YGe$_2$SbTe$_5$ (space group P3m1, #156) / HSEsol / theoretical E$_g$: 0.76 eV
PbFI, two-dimensional structure, under an in-plane biaxial strain of +1.5% / vdW-DF-cx / theoretical E$_g$: 2.23 eV
2H-SnS$_2$ / DFT-LDA / theoretical E$_g$: 1.03 eV; vs observed: band gap 2.2 eV (n-type)
scandium indium gallium nitride (Sc$_3$In$_3$GaN$_7$) (space group R3m, #160) / SCAN / theoretical E$_g$: 1.03 eV
TiTaC2 (space group Pmmn), +3% shear strain between [001] and [100] / r2SCAN+rVV10 / theoretical E$_g$: 0.00 eV
LaPb$_3$ intermetallic (space group Pm$\bar{3}$m, #221), lattice parameters set to LaSn$_3$ values / rev-vdW-DF2 / theoretical E$_g$: 0.00 eV; vs observed: unstrained LaPb3 (Cu3Au type, Pm-3m): band gap 0 eV (a metal, no gap)
hafnium zirconium niobium nitride (HfZrNb$_2$N$_4$) (space group P2/m, #10) / r2SCAN+rVV10 / theoretical E$_g$: 0.00 eV
cubic Laves phase ScAl$_2$, uniaxially strained by +1.5% along [111] / r²SCAN / theoretical E$_g$: 0.00 eV; vs observed: unstrained ScAl2 (C15 (Cu2Mg type), Fd-3m): band gap 0 eV (a metal, no gap)
Ba$_2$HgB$_2$O$_6$ (space group R$\bar{3}$m, #166) / HSE06@PBE / theoretical E$_g$: 3.33 eV
Sc$_3$BPb (space group Pm$\bar{3}$m, #221) / BLYP / theoretical E$_g$: 0.00 eV
mercury zinc sulfide (HgZnS$_2$) (space group R3m, #160), (0001) plane strained biaxially by +3% / DFT-LDA (remark: doubtful: the gap is so narrow that the bands may be crossed or inverted) / theoretical E$_g$: 0.12 eV
MnP-type FeAs, (010) plane strained biaxially by -2.4% / r²SCAN / theoretical E$_g$: 0.00 eV; vs observed: unstrained FeAs (Pnma): band gap 0 eV (metallic, no gap)
Cs$_2$CdSe$_2$O$_6$ (space group R$\bar{3}$m, #166), (10$\bar{1}$0) plane strained biaxially by -1.5% / HSE06@PBE / theoretical E$_g$: 5.56 eV
CdHgSSe (space group P3m1), -2% biaxial strain in the (0001) plane / B3LYP / theoretical E$_g$: 1.01 eV
BiTaO4 (space group Cmmm) / r²SCAN / theoretical E$_g$: 2.10 eV; vs observed: BiTaO4 (phase not stated): band gap 2.7 eV
rock salt NbC, (001) plane strained biaxially by +1.6% / GGA-PBEsol / theoretical E$_g$: 0.00 eV; vs observed: unstrained NbC (NaCl type, Fm-3m): band gap 0 eV (a metal, no gap)